First-principles data

compound & symmetry & experiment & method & remark & formation energy [eV/atom] \\
\hline
SrFe12O19 & P63/mmc & - & PBE+D3 & D3 may have made this false & -1.4 \\
Bi2MnTe4 & R-3m & - & rVV10 & - & -0.1 \\
antifluorite Na2S & Fm-3m & formation enthalpy = -365 kJ/mol (298 K, thermochemical tables) & BEEF-vdW & - & -1.1 \\
α-quartz GeO2 & - & formation enthalpy = -551 kJ/mol (hexagonal, 298 K) & BEEF-vdW & - & -1.6 \\
calcite-type VBO3 & R-3c & - & revPBE+D3 & - & -2.2 \\
cubanite (CuFe2S3) & Pnma & - & HSE06+D3 & D3 may have made this false & -0.7 \\
Tm2S3 & Ia-3 & - & BLYP & - & -2.2 \\
chalcopyrite ZnSnP2 & I-42d & formation enthalpy = -86.6 kJ/mol & AM05 & - & -0.2 \\
CaIrO3 & Cmcm & - & BEEF-vdW & - & -1.7 \\
D019 YAl3 & P63/mmc & formation enthalpy = -186 kJ/mol (give or take 0.019, at 298 K, by high-temperature Calvet calorimetry) & revTPSS & - & -0.5 \\
tetragonal GdC2 & - & formation enthalpy = -25 kcal/mol, or -0.361 eV/atom (298 K) & DFT (PBEsol) & - & -0.2 \\
rock salt ScN & Fm-3m & formation enthalpy = -75 kcal/mol (298 K) & rVV10 & - & -2.0 \\
Ni3Ti-type HfPd3 & - & formation enthalpy = -354 kJ/mol & r2SCAN+rVV10 & - & -0.9 \\
Pb4(BO3)2(SO4) & P21/c & - & PBE+D3 & - & -1.7 \\
eskolaite (Cr2O3) & - & formation enthalpy = -1139.7 kJ/mol (298 K) & SCAN & - & -2.5 \\
Cu2MnIn & Fm-3m & - & rVV10 & - & 0.1 \\